Simulation summary

Calculations on TiIr2Ga in Fm-3m with DFT-HSE06 yield a density of states within about 0.2 eV of the Fermi energy of 0.861 states/eV per atom and an average Fermi velocity of 2.527 10⁵ m/s.
With SevenNet-0 (machine-learned potential), we obtain for Hf2Ti3N4 in P-3m1 a G_VRH of 80.98 GPa, a Young's modulus E in the Hill approximation of 212.8 GPa, an elastic stiffness constant C11 of 321.6 GPa, an elastic stiffness constant C12 of 127.0 GPa, an elastic stiffness constant C13 of 132.6 GPa and an elastic stiffness constant C33 of 286.7 GPa.
Experimentally, KN3 (I4/mcm) has a volume of 16.62 Å³/atom (diffraction). With DFT (LDA), we obtain for tetragonal KN3 in I4/mcm a volume of 14.7 Å^3/atom.
Calculations on Hg4STe3 in C2/m with DFT-r2SCAN yield a formation energy per atom of -0.05 eV per atom.
Calculations on LuAuO2 in R-3m with DFT-HSE06 (remark: doubtful: two programs disagree under PBEsol) yield an average distance from each atom to its closest neighbor of 2.080 angstrom, a lattice parameter c of 18.18 angstrom and a mean distance between the gold site and the 2 closest atoms of 2.025 angstrom.
Calculations on K2Cd2SSe2 in C2/m with DFT-PBEsol yield a lowest ω_opt(Γ) (< 0 if imaginary) of 28.55 cm⁻¹, an average ε∞ of 5.337 and a mean long-wavelength refractive index of 2.310.
Calculations on Zr3Co4Zn in R-3m with DFT-PBEsol yield an elastic stiffness constant C13 of 114.6 GPa, an elastic stiffness constant C33 of 249.5 GPa, an elastic stiffness constant C44 of 49.65 GPa, a max. atomic spin moment ms of 0.740 μB, a Poisson's ratio (Hill) of 0.341 and a longitudinal sound velocity vl (polycrystalline) of 5.367 km/s.
With TPSS, we obtain for MnRh2Al3 in P4/mmm (+3% biaxial strain in the (110) plane) a density of states within about 0.2 eV of the Fermi energy of 0.316 states/eV per atom, an electron spin polarization in an energy window around EF of -7.99 % and a max. atomic spin moment ms of 2.581 μB.